| formula | symmetry | experiment | method | formation energy [eV/atom] |
|---|---|---|---|---|
| monoclinic Pb₄PdCs₄Te | C2/m | - | r2SCAN+rVV10 | -0.61 |
| cubic Mg₃PN | Pm3̄m | - | r2SCAN | -0.87 |
| monoclinic VTiLa₂O₆ | P2₁/c | - | r2SCAN+U | -3.46 |
| CaZn2 | Fd-3m | CaZn2 (Imma): formation enthalpy -22.5 kcal/mol, or -0.325 eV/atom (298 K) | r2SCAN | -0.28 |
| NbGeSb | P4/nmm | - | r2SCAN | -0.37 |
| hexagonal OsTiP | P6̄2m | - | r2SCAN | -0.91 |
| monoclinic BaMgC₂O₆ | P2₁/m | BaMgC2O6 (R-3c): formation enthalpy -2351 kJ/mol (298.15 K, temperature dependence of the solubility product) | r2SCAN | -2.29 |
| tetragonal Co₂LaB₂ | I4/mmm | - | r2SCAN | -0.44 |
| ZnCr2O4 | Fd-3m | formation enthalpy -1539 kJ/mol (third-law analysis of published high-temperature equilibria) | r2SCAN | -2.28 |
| NiFeOF3 | Pmn21 | - | r2SCAN+U | -2.21 |
| tetragonal SnRu₄W₃B₂ | P4/mbm | - | PBE | -0.08 |
| orthorhombic VAlNaF₆ | Imma | - | r2SCAN | -3.39 |
| triclinic LiNa₃Ge₂O₆ | P1 | - | r2SCAN | -1.98 |
| monoclinic Cd₂Rb₂O₃ | P2₁/c | - | r2SCAN | -1.26 |
| triclinic MnCoLi₂O₄ | P1 | - | r2SCAN+U | -1.93 |
| hexagonal AuBa₂LiSb₂ | P6̄m2 | - | r2SCAN+rVV10 | -1.10 |
| Si2Te3 | C2/m | Si2Te3 (P-31c): formation enthalpy -18.6 kcal/mol (298 K) | r2SCAN+rVV10 | -0.07 |
| buetschliite-type K₂MnSe₂O₆ | - | - | r2SCAN | -1.51 |
| cubic KRbO | F4̄3m | - | HSE06 | -0.90 |
| rhombohedral Mo₂Cs₃Br₉ | R3m | - | r2SCAN+rVV10 | -1.38 |
| orthorhombic RhNbSi | Pnma | - | PBEsol | -0.93 |
| tetragonal Zn₂CuBS₄ | I4̄2m | - | PBE | -0.57 |
| cubic IrSeI | F4̄3m | - | r2SCAN+rVV10 | -0.25 |
| cubic GaVCo₂ | Fm3̄m | formation enthalpy -113.6 kJ/mol (powder, 298 K, high-temperature direct synthesis calorimetry) | r2SCAN | -0.32 |
| orthorhombic NbTi₂Zr | Pmmn | - | PBE | 0.07 |
| RbFeO2 | R-3c | - | r2SCAN+U | -1.77 |
| tetragonal ZnSm₂Sb₄ | P4̄m2 | - | r2SCAN | -0.84 |
| cubic CrCu₆O₈Br | Fm3̄m | - | r2SCAN | -0.99 |
| tetragonal HgTi₂H₂ | I4/mmm | - | rev-vdW-DF2 | -0.33 |
| TaMoTe2Se2 | P-3m1 | - | r2SCAN+rVV10 | -0.62 |
| elpasolite InNaK₂F₆ | - | - | r2SCAN | -3.00 |
| hexagonal ZnRbSb | P6₃/mmc | - | PBE | -0.40 |